Sb3Ga3N5As (P3m1)
functional: SevenNet-0 (machine-learned potential)
formation energy per atom: 0.21 eV atom⁻¹

ZrTlAl<sub>2</sub> (P4/mmm, No. 123)
functional: HSEsol+SOC
atomic volume: 18.7 Å^3/atom

TaPd2Au (I4/mmm)
functional: DFT (LDA)
remark: without LO-TO splitting
ω<sub>max</sub>(Γ): 201 cm⁻¹

RbEuSe<sub>2</sub> (R-3m, No. 166)
functional: DFT (PBEsol)
formation energy per atom: -1.54 eV atom⁻¹

CSe2 (P42/mnm), at 1 GPa
functional: r²SCAN+D3(BJ)
atomic volume: 27.1 Å^3/atom

massicot (PbO)
functional: DD-RSH-CAM
calculated E<sub>gap</sub>: 3.26 eV
experiment: band gap 2.7 eV (at an unstated temperature)

PbSnO<sub>3</sub> (C2/m, No. 12), +1.5% biaxial strain in the (001) plane
functional: r²SCAN+rVV10
lattice parameter along the a axis: 14.44 Å
lattice parameter b: 3.298 Å
lattice parameter c: 7.480 Å
volumetric mass density: 8.009 g cm⁻³
⟨d<sub>NN</sub>⟩: 2.096 Å
shortest Sn nearest-neighbour distance: 2.034 Å
experiment: unstrained PbSnO3 (phase not stated): density 8.1 g/cm³

Hf<sub>2</sub>Pt<sub>2</sub>S<sub>3</sub>Se<sub>5</sub> (P3m1, No. 156), -2% uniaxial strain along [1-100]
functional: HSE06+D3
calculated E<sub>gap</sub>: 0.75 eV